First-principles data

W2Mo2S5Se3, 2D sheet, +3.6% uniaxial strain in its plane, at right angles to a shortest lattice vector by PBEsol (remark: doubtful) → hole mass (harmonic mean over directions) 2.947 m_e
PtSe2, 2D sheet, -1.2% uniaxial strain in its plane, at right angles to a shortest lattice vector by PBEsol → hole mass (harmonic mean over directions) 2.212 m_e, energy relative to the unstrained cell 1.240 meV/atom, uniaxial stress, positive in tension -0.818 N/m
InGa3Se2S2 [P3m1] by optB88-vdW → hole mass (harmonic mean over directions) 0.222 m_e, shear modulus (Hill average) 16.97 GPa, Young's modulus (Hill average) 43.12 GPa, elastic constant C11 81.21 GPa, elastic constant C12 23.64 GPa
Al2Ga2P3As [Pm] by PBE → hole mass (harmonic mean over directions) 0.285 m_e
Ca2In2O5 [Ima2], +1% biaxial strain in the (001) plane, other dimensions held by PBE (remark: doubtful) → hole mass (harmonic mean over directions) 0.916 m_e
Mg3Zn2O5 [R-3m] by PBEsol → hole mass (harmonic mean over directions) 1.098 m_e, shear modulus (Hill average) 91.05 GPa, Young's modulus (Hill average) 231.4 GPa, elastic constant C11 312.5 GPa, elastic constant C12 102.0 GPa
Sr2NiWO6 [Fm-3m], on the lattice of Ba2NiWO6 by mBJ → hole mass (harmonic mean over directions) 0.770 m_e, largest spin moment on one atom 1.821 μB [measured: Sr2NiWO6 (I4/m): ordered moment 1.9 μB (for Ni, give or take 0.2, at 1.5 K, by neutron diffraction, on a powder)]
Y3In2Al3N8 [Cm], -0.8% biaxial strain in the (001) plane by PBEsol (remark: doubtful) → hole mass (harmonic mean over directions) 0.749 m_e
Rb2GeSe3 [C2/m], +3% biaxial strain in the (001) plane by PBEsol (remark: doubtful) → hole mass (harmonic mean over directions) 1.817 m_e
BAlAsBi [R3m] by WC (remark: doubtful: the gap is so narrow that the bands may be inverted) → hole mass (harmonic mean over directions) 0.062 m_e
Ba3ZrSn2O9 [Cmmm] by PBE (remark: doubtful) → hole mass (harmonic mean over directions) 1.105 m_e
Li4NCl [R-3m], -3% biaxial strain in the (0001) plane, other dimensions held by PBE (remark: doubtful) → hole mass (harmonic mean over directions) 0.992 m_e